DFT results

When the (110) surface of Mn2SnS4 (Cmmm) (ending in half a plane of MnSn over 2 S, from the bulk band edges) is calculated with r²SCAN, the electron affinity χ is 5.0 eV.
When the Rb<sub>2</sub>Ag(SCN)<sub>3</sub>(010) surface (#14) (terminated by Rb over N) is calculated with r²SCAN, the half the trace of the surface stress tensor (tensile positive) is -0.1 N/m.
Experimentally, ZnSb2O4 (P42/mbc) has a volume of 15.28 Å³/atom (diffraction). We ran r²SCAN on zinc antimonite (ZnSb<sub>2</sub>O<sub>4</sub>) (#135) and found that its volume per atom is 16 Å³/atom.
We ran r2SCAN on a learned potential's paths on O migration by the vacancy mechanism in B-V2O5 (C2/c) (charge: -2, path: the easiest) and found that its E<sub>m</sub> is 0.91 eV.
We ran HSE06 on a (110) slab of kiddcreekite (Cu<sub>6</sub>SnWS<sub>8</sub>) (terminated by a half layer of Cu<sub>4</sub>S<sub>4</sub> over Cu<sub>2</sub>SnWS<sub>4</sub>, from the bulk band edges) and found that its E<sub>vac</sub> − E<sub>VBM</sub> is 5.7 eV.
When a substitutional Ti impurity at the Ta site in Aurivillius-phase strontium bismuth tantalate (#36) is calculated with HSE06, the (3+/2+) charge transition level above the VBM is 0.26 eV, the (3+/2+) charge transition level below the CBM is 3.52 eV, the (2+/+) charge transition level above the VBM is 0.63 eV, the (2+/+) charge transition level below the CBM is 3.14 eV, the (+/-) charge transition level above the VBM is 0.98 eV and the (+/-) charge transition level below the CBM is 2.79 eV.
We ran HSE06 on Cr on Mg's site in MgZn7Se8 (F-43m) and found that its 0–0 transition energy for electron capture starting from charge state +1 is 1.92 eV, its Franck–Condon shift for electron capture at charge +1 is 0.33 eV, its mean phonon energy ħω for electron capture at q = +1 is 25 meV, its lower-bound Huang-Rhys factor for capture of an electron by the defect with charge +1 is 13.1, its classical barrier for electron capture by multiphonon emission at a center of charge +1 is 1.90 eV and its luminescence band maximum for radiative capture of an electron by the defect with charge +1 is 1.59 eV.
When the MoFe<sub>2</sub>B<sub>4</sub>(011) surface (#71) (terminated by a half layer of Mo over Fe) is calculated with r²SCAN, the surface energy is 3.0 J m⁻².